| Compound | Symmetry | Functional | Atomic volume [Å3/atom] | lab value |
|---|---|---|---|---|
| Rb3ScCl6 | Fm-3m, #225 | SCAN | 33.5 | volume 30.52 Å³/atom (293 K, diffraction) |
| WZ gallium(III) arsenide | - | RPBE | 24.4 | GaAs (F-43m): volume 22.59 Å³/atom (diffraction) |